First-principles data

[Stillinger-Weber (force field)] CdZnHg2Te4 (No. 111), uniaxial [001] strain of +3%: strain energy per atom = 3.283 meV/atom, uniaxial stress (tension positive) = 1.101 GPa
[PBE] Ga3ScAl2N6 (No. 157): calculated lowest direct bandgap = 2.790 eV
[SevenNet-0 (machine-learned potential)] PbSi3O8 (C2): V/N = 16.2 A^3/atom
[r2SCAN+rVV10] Ga3B3N4P2 (No. 156), under 3 GPa: V/N = 11.2 A^3/atom
[LAK] CsBa2PI2 (No. 187): calculated lowest direct bandgap = 1.409 eV
[PBE] TaRu (P4/mmm): a-axis lattice constant = 3.056 angstrom, c = 3.425 angstrom, crystal density = 14.64 g/cm^3, mean nearest-neighbor separation = 2.757 angstrom, minimum first-shell coordination distance d_min of Ru = 2.757 angstrom, longest Ru–X distance (X = first-shell neighbor) = 3.425 angstrom [experiment: a = 3.053, c = 3.389 Å (diffraction), density 14.83 g/cm³ (L1_0)]
[r²SCAN] Ca4PdO6 (No. 167): formation enthalpy = -2.57 eV per atom
[LAK] SmO (Fm-3m), at 6 GPa: magnetization M = 2.96 μ_B/atom
[PET-OMAD-S (machine-learned potential)] W2Se3S, sheet, +1% biaxial strain in its plane (remark: without LO-TO splitting): highest-frequency Γ mode without LO–TO splitting = 385 cm-1
[PBE] NbV (Pm-3m) (remark: doubtful): magnetization M = 0.18 μ_B/atom
[RPBE] MoAl2 (No. 65): calculated electronic band gap = 0.00 eV [experiment: MoAl2 (phase not stated): band gap 0 eV (metallic, no gap)]
[PET-MAD-S 1.6 (machine-learned potential)] ZnGeSn2P4 (No. 82): lowest ω_opt(Γ) (< 0 if imaginary) = 50.00 cm-1
[PBE+rVV10L] YScFe4 (No. 216), (001)-plane biaxial strain: -1.5%: magnetization M = 0.89 μ_B/atom
[PBEsol] In2GaAlO6 (P-6m2), -2% biaxial strain in the (11-20) plane: lowest ω_opt(Γ) (< 0 if imaginary) = 87.31 cm-1, mean electronic dielectric constant ε∞ = 4.177, n_avg (long-wavelength limit, mean over directions) = 2.044
[LDA] ordered Ge0.25Si0.75 (No. 42), (100)-plane biaxial strain: -1% (remark: doubtful: the gap is so narrow that the bands may be crossed or inverted): calculated electronic band gap = 0.09 eV
[PBE] ScBiFe2O6 (No. 146): largest atomic spin magnetic moment = 3.553 μB